With LDA, we obtain for Ge2Mn2U in I4/mmm, no. 139 a net spin moment of 1.06 μB per atom. When Ge2Mn2U (I4/mmm) is measured, the saturation moment per atom is 1.23 μB (single crystal, pulsed-field magnetisation along the easy c axis).
With GGA-PBEsol, we obtain for FeNi2Ga in Fm-3m (spins tetrahedral) a net spin moment of 0.00 μB per atom. Measurements on FeNi2Ga (orthorhombic martensite) find a saturation moment per atom of 0.792 μB (5 K).
With HISS, we obtain for FeMoP2Sr in I-4m2, no. 119 (spins parallel) a net spin moment of 0.57 μB per atom.
Calculations on Gd3O3Sb in C2/m, no. 12 (at 20 GPa) with HSE (remark: not the ground state) yield a net spin moment of 3.00 μB per atom.
Calculations on MnFeSn2 in P4/mmm with PBEsol+SOC (remark: not the ground state) yield a net spin moment of 0.94 μB per atom.
With rMS-RPBEl, we obtain for Al2La3O9Ti in P-3m1, no. 164 a net spin moment of 0.07 μB per atom.
With GGA-PBEsol, we obtain for Cu2RhCo4Ni in P4/mmm a net spin moment of 1.02 μB per atom.
Calculations on IrNi8 in I4/mmm with GGA-PBEsol yield a net spin moment of 0.63 μB per atom.
With AM05, we obtain for vanadyl difluoride in C2/c, no. 15 a net spin moment of 0.25 μB per atom.
Calculations on Ge2Ir3SiV3 in P-62m, no. 189 with r²SCAN yield a net spin moment of 0.66 μB per atom.
Calculations on Ca2Co2Cu in Immm, no. 71 (spins up-up-down) with HSE12s (remark: doubtful: the run may have ended in a false, metastable or unconverged electronic or spin state) yield a net spin moment of 0.31 μB per atom.
With vdW-DF2, we obtain for Co8Cu4SiSn3 in R-3m, no. 166 (at 4 GPa) a net spin moment of 0.02 μB per atom.
With TM, we obtain for VSe in P63/mmc (+1.6% uniaxial strain along [1-100]) (remark: not the ground state) a net spin moment of 1.38 μB per atom.
With GGA-PBEsol, we obtain for Co2Mn2TiZr in P-4m2, no. 115 a net spin moment of 0.37 μB per atom.
Calculations on FeS3U in Cmcm, no. 63 with WC yield a net spin moment of 0.40 μB per atom.
With r²SCAN, we obtain for NiBiF5 in C2/c (spins up-down-up-down) a net spin moment of 0.00 μB per atom.
Calculations on Ni6PtSn in P4/mmm, no. 123 with SOGGA yield a net spin moment of 0.24 μB per atom.
Calculations on CoMn2O6V in P1, no. 1 (on the lattice of CoMn2NbO6) with HSE (remark: doubtful) yield a net spin moment of 0.20 μB per atom.
With MS-B86bl, we obtain for Pt5Co2Sn in I4/mmm a net spin moment of 0.57 μB per atom.
With HSE03, we obtain for Mn2AlB2 MAB phase in Cmmm (spins parallel) a net spin moment of 0.20 μB per atom.
With SCAN, we obtain for Ca3Fe2I2O5 in I4/mmm, no. 139 a net spin moment of 0.79 μB per atom.
With LDA, we obtain for B6CrNb2 in P6/mmm, no. 191 a net spin moment of 0.14 μB per atom.
With vdW-DF-C09, we obtain for MnPb3O8 in R-3m a net spin moment of 0.25 μB per atom.
Calculations on MnRu2Zn in R-3m, no. 166 with GGA-PBEsol yield a net spin moment of 0.00 μB per atom.
Calculations on Gd2Au2In in P4/mbm with HSE yield a net spin moment of 3.00 μB per atom.
With TASK, we obtain for CuNb2O6 in C2/m (remark: not the ground state) a net spin moment of 0.11 μB per atom.
With GGA-PBEsol, we obtain for Sr2RuAlO6 in Fm-3m (+2% biaxial strain in the (001) plane, other dimensions held) (remark: not the ground state) a net spin moment of 0.27 μB per atom.
With WC, we obtain for hexagonal Laves phase Co3GeMn2 in P63/mmc, no. 194 a net spin moment of 1.89 μB per atom.
Calculations on CoTa3 in Cmcm, no. 63 (on the lattice of Ta3Rh) with r²SCAN yield a net spin moment of 0.30 μB per atom.
With GGA-PBEsol, we obtain for BiO2Sm2 in I4/mmm, no. 139 a net spin moment of 2.05 μB per atom.
With r²SCAN+SOC, we obtain for FeMnPtTi in Pmmm, no. 47 (-2.4% uniaxial strain along [001]) (remark: doubtful) a net spin moment of 1.21 μB per atom.
Calculations on Cr3NbHf2N6 in P3m1 with r²SCAN yield a net spin moment of 0.66 μB per atom.